Simulation summary

Within r2SCAN, orthorhombic PbAg$_2$Ba (space group Pmmn, no. 59) is found to have a V/N of 28.9 Å3/atom. Li2MgGa (space group F-43m) was studied in r2SCAN, where its lowest plasma energy ħω_p over all polarisations equals 6.42 eV, its flat-surface solar absorptance equals 32 %, its plasmonic FOM (−Re ε/Im ε) at 250 nm equals 1.72, its optical reflectance for 250 nm light equals 69 %, its visible light transmission (VLT) at 10 nm film thickness equals 39 % and its polarization-dependent reflectance difference (250 nm) equals 0 points. NaTiO(PO4) (space group Cc) was studied in r2SCAN+rVV10, where its theoretical Kane energy E$_P$ of the lowest direct interband transition equals 0.01 eV. hexagonal Er$_3$LiSiS$_7$ (space group P6$_3$, no. 173) was studied in r2SCAN+rVV10 (remark: 4f levels left out), where its theoretical band gap E$_g$ equals 2.81 eV. orthorhombic PdCa$_3$Sr (space group Aem2, no. 39) was studied in r2SCAN, for the best-conducting or the mean polarisation, where its lowest plasmon excitation energy (polarization-averaged or polarized along the best-conducting direction) equals 8.74 eV. Within r2SCAN, of the electrons alone, at long wavelengths, triclinic VO$_2$F (space group P1, no. 1) is found to have an index of refraction (n) of 2.141 and a linear birefringence of 0.409. Within linear response in PBEsol, InTaS2 (space group P-6m2) is found to have a total EPC strength of 0.45. Within time-dependent LDA, ThMoB4 (space group Cmmm) is found to have a position of the main maximum of −Im(1/ε) in TD-DFT of 29.4 eV. CsCl-type CdSc was studied in PBEsol, fully quasi-harmonic, where its fully quasi-harmonic average linear thermal expansivity at 300 K using the PBEsol functional equals 13.4 ppm/K. BiInSe2 (space group R-3m) was studied in r2SCAN, where its formation energy per atom equals -0.43 eV/atom. Within r2SCAN, KGeSiH (space group P63mc) is found to have a V/N of 20.9 Å3/atom. LiTlCaO3 (space group C2/m) was studied in HSE06, where its theoretical lowest direct bandgap equals 2.79 eV. K2MgPd2 (space group P4/nmm) was studied in r2SCAN, where its formation energy per atom equals -0.30 eV/atom. monoclinic ThPN (space group P2$_1$/m, no. 11) was studied in HSE06, where its D$_{calc}$ equals 7.68 g/cm3. KAu2Si2 (space group I4/mmm) was studied in PBEsol, where its V/N equals 19.7 Å3/atom. Within r2SCAN, tetragonal ZnPtSc (space group I4mm, no. 107) is found to have a formation energy per atom of -0.91 eV/atom. Within r2SCAN, hexagonal Ga$_3$AuMg$_2$ (space group P6$_3$/mmc, no. 194) is found to have a formation energy per atom of -0.21 eV/atom. Within r2SCAN+rVV10, rhombohedral Cd$_7$Sb$_2$ (space group R$\bar{3}$m, no. 166) is found to have a flat-surface solar absorptance of 18 %, a plasmonic FOM (−Re ε/Im ε) at 633 nm of 1.42, an optical reflectance for 633 nm light of 82 %, a visible light transmission (VLT) at 10 nm film thickness of 18 %, a polarization-dependent reflectance difference (633 nm) of 5 points and an avg. imaginary dielectric constant from band-to-band transitions (800–2500 nm) of 76.2. Within r2SCAN, orthorhombic InHgNb$_4$Ti$_2$ (space group Pmmm, no. 47) is found to have a formation energy per atom of -0.03 eV/atom. Within r2SCAN, of the electrons alone, BaSrTi2O6 (space group R3m) is found to have an index of refraction (n) of 2.319 and a linear birefringence of 0.071. In experiments on Ba0.5Sr0.5TiO3 (alloy, Pm-3m), the refractive index is 2.45 (film, at 470 nm, 298 K). 2H beta-GaSe was studied in GW (G₀W₀@r2SCAN), where its theoretical band gap E$_g$ equals 2.22 eV. When it is measured, the band gap is 2.0 eV. orthorhombic NiTh$_2$P (space group Amm2, no. 38) was studied in r2SCAN, where its D$_{calc}$ equals 10.42 g/cm3, its energy above the lowest-energy combination of other phases equals 150 meV atom⁻¹, its E$_{coh}$ equals 5.90 eV/atom and its electronic DOS g(E$_F$) equals 0.81 per eV per atom. Within r2SCAN+D4, hexagonal NbSeBr$_3$ (space group P6$_3$/m, no. 176) is found to have a D$_{calc}$ of 3.64 g/cm3 and an energy above the lowest-energy combination of other phases of 190 meV atom⁻¹. Within r2SCAN, of the electrons alone, at long wavelengths, orthorhombic Al$_4$As$_2$O$_9$ (space group Pbam, no. 55) is found to have an index of refraction (n) of 1.834 and a linear birefringence of 0.041.